[SevenNet-l3i5 (machine-learned potential)] Sn2GeSi3N8 (space group Pm): bulk modulus = 144 GPa
[DFT-PBE] cubic TiBaO3 (space group Pm-3m), relaxed from Pm-3m: bulk modulus = 163 GPa [experiment: bulk modulus = 200 GPa (cubic perovskite)]
[MACE-MPA-0 (machine-learned potential)] InTe (space group Pnnm) (remark: doubtful: it relaxed to a cell whose proportions differ from the given one's by over 8%): bulk modulus = 19 GPa [experiment: InTe (I4/mcm): bulk modulus = 28.7 GPa (high-pressure diffraction)]
[DFT-PBE] Ga3Y (space group Pm-3m): bulk modulus = 67 GPa
[SevenNet-l3i5 (machine-learned potential)] B2 AlRh (space group Pm-3m): bulk modulus = 200 GPa
[DFT-PBEsol] W2MoSi6 (space group C2/m): bulk modulus = 228 GPa
[PET-OMAD-S (machine-learned potential)] Ga2In2N3As (space group Cm): bulk modulus = 102 GPa
[DFT-PBEsol] MgCaGe (space group F-43m): bulk modulus = 45 GPa
[SevenNet-0 (machine-learned potential)] SnSiO4 (space group P21): bulk modulus = 12 GPa
[MACE-MPA-0 (machine-learned potential)] TiNbO4 (space group Pmn21): bulk modulus = 195 GPa
[MACE-MPA-0 (machine-learned potential)] Mg4Zn3O7 (space group R-3m), R-3m order with 43% unlike pairs: bulk modulus = 160 GPa
[DFT-PBE] Sn3La (space group Pm-3m), using the LaPb3 cell parameters: bulk modulus = 34 GPa [experiment: unstrained Sn3La (Pm-3m): bulk modulus = 51.5 GPa (295 K, from elastic constants of the neutron phonon dispersion)]
[SevenNet-0 (machine-learned potential)] TiZrN2 (space group P4/mmm): bulk modulus = 270 GPa
[MACE-MPA-0 (machine-learned potential)] Sn3C2Ge (space group Imm2): bulk modulus = 92 GPa
[PBE+D3(BJ)] WS2 (space group P63/mmc): bulk modulus = 66 GPa [experiment: bulk modulus = 61 GPa]
[DFT-PBEsol] cubic perovskite ZrBaO3: bulk modulus = 163 GPa